EAM (force field) gives tetragonal TiTaMo$_2$ (space group No. 99) an isotropic shear modulus μ (Hill approximation) of 85.17 GPa, an aggregate Young's modulus Y (VRH) of 223.6 GPa, an elastic constant C$_{11}$ of 292.9 GPa, an elastic constant C$_{12}$ of 155.4 GPa, an elastic constant C$_{13}$ of 154.3 GPa and an elastic constant C$_{33}$ of 276.5 GPa.
PET-OMAD-S (machine-learned potential) predicts that cubic YAu (space group No. 221) (at the lattice parameters of YCu) has an isotropic shear modulus μ (Hill approximation) of 43.46 GPa, an aggregate Young's modulus Y (VRH) of 118.4 GPa, an elastic constant C$_{11}$ of 178.2 GPa, an elastic constant C$_{12}$ of 125.0 GPa, an elastic constant C$_{44}$ of 60.40 GPa and a ν$_H$ of 0.362.
PET-OMAD-S (machine-learned potential) predicts that hexagonal BaAgBi (space group No. 194) has an isotropic shear modulus μ (Hill approximation) of 22.60 GPa, an aggregate Young's modulus Y (VRH) of 55.99 GPa, an elastic constant C$_{11}$ of 87.31 GPa, an elastic constant C$_{12}$ of 28.93 GPa, an elastic constant C$_{13}$ of 19.95 GPa and an elastic constant C$_{33}$ of 38.60 GPa.
PET-OMAD-S (machine-learned potential) predicts that tetragonal LaVO4 (space group I41/amd) has an isotropic shear modulus μ (Hill approximation) of 30.03 GPa, an aggregate Young's modulus Y (VRH) of 77.24 GPa, an elastic constant C$_{11}$ of 103.9 GPa, an elastic constant C$_{12}$ of 4.13 GPa, an elastic constant C$_{13}$ of 44.32 GPa and an elastic constant C$_{33}$ of 208.0 GPa.
PET-MAD-S 1.6 (machine-learned potential) predicts that trigonal ZrNbCN (space group No. 156) has an isotropic shear modulus μ (Hill approximation) of 163.0 GPa, an aggregate Young's modulus Y (VRH) of 405.3 GPa, an elastic constant C$_{11}$ of 488.4 GPa, an elastic constant C$_{12}$ of 147.7 GPa, an elastic constant C$_{13}$ of 133.0 GPa and an elastic constant C$_{33}$ of 565.9 GPa.
GGA-PBEsol gives rhombohedral RbYS$_2$ (space group No. 166) (+1.6% isotropic strain within the (0001) plane) an isotropic shear modulus μ (Hill approximation) of 27.74 GPa, an aggregate Young's modulus Y (VRH) of 68.44 GPa, an elastic constant C$_{11}$ of 84.66 GPa, an elastic constant C$_{12}$ of 21.83 GPa and an elastic constant C$_{13}$ of 24.13 GPa.
In experiments on RbCl (Fm-3m) at ambient pressure, the C44 is 4.7 GPa (295 K). In experiments on RbCl (cubic, Fm-3m) at ambient pressure, the Young's modulus is 21 GPa (polycrystal, 293 K) and the C12 is 6.2 GPa (298 K). In experiments on RbCl (rock salt, Fm-3m) at ambient pressure, the shear modulus is 7.73 GPa (300 K, Hill average from single-crystal stiffnesses, ultrasonic pulse), the C11 is 36.45 GPa (single crystal) and the Poisson's ratio is 0.299 (298 K, Hill average from single-crystal stiffnesses, ultrasonic pulse). PET-OMAD-S (machine-learned potential) predicts that rock-salt RbCl (external pressure of 2 GPa) has an isotropic shear modulus μ (Hill approximation) of 9.37 GPa, an aggregate Young's modulus Y (VRH) of 25.10 GPa, an elastic constant C$_{11}$ of 62.81 GPa, an elastic constant C$_{12}$ of 7.74 GPa, an elastic constant C$_{44}$ of 3.62 GPa and a ν$_H$ of 0.340.
GGA-PBEsol predicts that rhombohedral ScInN$_2$ (space group No. 166) (-1.2% isotropic strain within the (10$\bar{1}$0) plane) has an isotropic shear modulus μ (Hill approximation) of 117.7 GPa, an aggregate Young's modulus Y (VRH) of 297.4 GPa, an energy relative to the unstrained structure of 4.546 meV per atom, an average in-plane stress (tensile positive) of -5.148 GPa and a ν$_H$ of 0.263.